DFT results

| Compound | Symmetry | Case | Functional | Remark | Result | expt. |
|---|---|---|---|---|---|---|
| monoclinic F11 P1 Si2 | Cm, monoclinic | element: P | the Bethe-Salpeter equation for an X-ray absorption spectrum (on r2SCAN's bands) | - | Bethe–Salpeter P 1s photoabsorption cross section at the lowest-energy peak 1.276 Mb | - |
| hexagonal Au1 Si1 Tb1 | P6<sub>3</sub>mc, hexagonal | - | PBEsol, harmonic | - | PBEsol ⟨F⟩ of Au 117 N/m | - |
| monoclinic K2 Nb1 O6 V1 | Pm, monoclinic | - | DFT-r2SCAN | - | volume 12 Å³/atom | - |
| tetragonal I1 Li1 Tl1 | P4/nmm, tetragonal | - | DFT-r2SCAN | - | magnetization M 0.0 μ_B/atom | - |
| monoclinic Ba1 S2 | C2/c, monoclinic | - | r2SCAN, of the electrons alone, at long wavelengths | - | optical refractive index 2.147; birefringence 0.333 | - |
| orthorhombic As2 K5 Pd2 | Cmcm, orthorhombic | - | r2SCAN+rVV10 | - | ΔE vs. competing phases 12 meV per atom; total DOS at the Fermi energy 0.33 per eV per atom | - |
| tetragonal Bi1 Po1 Sn1 | P4/nmm, tetragonal | wavelength: 250, thickness: 10 | DFT-r2SCAN | - | minimum plasma frequency over polarization directions 5.15 eV; median-to-maximum ratio of the plasma frequencies along the three principal axes 0.58; optical reflectivity at a wavelength of 250 nm 57 %; plasmonic figure of merit −ε′/ε″ at 250 nm 1.53; L* value 94; CIELAB red–green component 0.00 | - |
| Ba3Bi2ThO9 | P3c1 | no spin | DFT-r2SCAN | - | heat of formation -2.5 eV per atom | - |
| tetragonal Cl3 Li1 Ra1 | P4/mbm, tetragonal | - | DFT-HSE06 | - | heat of formation -2.4 eV per atom | - |
| tetragonal Ag1 In2 P1 S2 | I-4m2, tetragonal | - | r2SCAN+rVV10 | - | magnetization M 0.0 μ_B/atom | - |
| Li5Au8Sn3 | Pm-3m | - | isotropic Eliashberg theory in r2SCAN | - | r2SCAN superconducting transition temperature from isotropic Eliashberg theory 1.5 K | - |
| tetragonal La1 Si2 Tc2 | I4/mmm, tetragonal | - | DFT-PBE | - | heat of formation -0.6 eV per atom | - |
| BaGaSiH | P3m1 | - | DFT-HSE06 | - | calculated band gap E<sub>g</sub> 1.0 eV | - |
| Mg4ScO4N | I4/m | - | r2SCAN with independent particles and HSE06's gap | - | IPA optical dielectric constant 3.59; Abbe's number 38.0; polarization-dependent absorption edge shift 0.80 eV; theoretical maximum solar cell efficiency for a film 500 nm thick 0.0 %; abs. coeff. (589 nm) 0.00 per μm | - |
| tetragonal Cl1 Hg1 Na1 | P4/nmm, tetragonal | - | r2SCAN+rVV10 | - | magnetization M 0.0 μ_B/atom | - |
| monoclinic O13 Rb2 W4 | P2, monoclinic | - | DFT-r2SCAN | - | d<sub>h</sub> 8.5 pC/N; lowest eigenvalue of the piezoelectric strain tensor d<sub>3jk</sub> (field along polar axis 3) -18.2 pC/N; max. piezoelectric shear coefficient d<sub>shear</sub> 42.0 pC/N; maximum thickness-shear electromechanical coupling coefficient k² 18.5 % | - |
| hexagonal H1 Li1 | P6<sub>3</sub>/mmc, hexagonal | temperature: 600, bands: hse06, carriers: holes, doping: 20 | strained cells' levels (r2SCAN, without spin-orbit coupling) | - | hole deformation potential 1.5 eV | - |
| tetragonal Li1 Se1 Tl1 | P4/nmm, tetragonal | - | DFT-HSE06 | - | volume 25 Å³/atom | - |
| LiZn2O(BO3) | Pc | - | DFT-r2SCAN | - | electron effective mass for density of states calculations 0.43 m_e; effective electron mass m<sub>n</sub>* in the direction of lowest mass 0.39 m_e; electron effective mass in the heaviest direction 0.49 m_e; vertical energy gap from the conduction band edge to the next band up 3.50 eV; valence-band DOS effective mass 2.64 m_e; smallest principal effective mass of holes 0.89 m_e | - |
| α-Li<sub>3</sub>N | - | - | DFT-HSE06 | - | calculated smallest direct gap 2.27 eV; crystallographic density D<sub>x</sub> 1.35 g/cm^3; ΔE vs. competing phases -265 meV per atom | density 1.27 g/cm³ (hexagonal, 298 K) |
| hexagonal In3 Sr1 | P6<sub>3</sub>/mmc, hexagonal | compare: mixture | BEEF-vdW against the same mixture | - | BEEF-vdW decomposition energy ΔE<sub>d</sub> (compound minus competing-phase mixture) -16 meV per atom | - |
| trigonal B3 F12 K2 Li1 | P-3c1, trigonal | - | r2SCAN+rVV10 | without LO-TO splitting | highest optical phonon frequency at Γ 1176 cm⁻¹ | - |
| Zn2GeS4 | I-4 | - | DFT-HSE06 | - | magnetization M 0.0 μ_B/atom | - |
| rhombohedral Cs2 Mg1 O6 Se2 | R-3m, rhombohedral | - | r2SCAN+rVV10 | - | calculated band gap E<sub>g</sub> 5.0 eV | - |
| orthorhombic B1 Be2 Si1 Zr2 | Pmmn, orthorhombic | - | phonons alone in r2SCAN, at 300 K | - | electron mean free path λ at 300 K (r2SCAN) 11.6 nm | - |
| PdZrCl6 | C2/m | - | r2SCAN+rVV10 | - | heat of formation -1.6 eV per atom | - |
| monoclinic Cl10 Pt1 Sc6 | C2/m, monoclinic | - | r2SCAN+rVV10 | - | crystallographic density D<sub>x</sub> 3.49 g/cm^3; ΔE vs. competing phases 54 meV per atom; cohesive energy E<sub>c</sub> 4.74 eV per atom; total DOS at the Fermi energy 0.20 per eV per atom | - |
| monoclinic O7 Pb2 V2 | P2<sub>1</sub>/c, monoclinic | - | r2SCAN+rVV10 | - | crystallographic density D<sub>x</sub> 6.50 g/cm^3; ΔE vs. competing phases -20 meV per atom; cohesive energy E<sub>c</sub> 5.50 eV per atom | density 6.31 g/cm³ (chervetite, measured specific gravity) |
| orthorhombic Ca1 Si2 Zn1 | Cmcm, orthorhombic | - | r2SCAN+rVV10 | - | volume 19 Å³/atom | - |
| orthorhombic As1 Ge1 Se1 | Cmc2<sub>1</sub>, orthorhombic | - | r2SCAN+D4 | - | magnetization M 0.0 μ_B/atom | - |
| rhombohedral Sb1 Te2 Tl1 | R-3m, rhombohedral | - | r2SCAN+rVV10 | - | volume 33 Å³/atom | volume 32.93 Å³/atom (diffraction) |
| LiBa2TcO6 | Fm-3m | - | DFT-r2SCAN | without LO-TO splitting | highest optical phonon frequency at Γ 763 cm⁻¹ | - |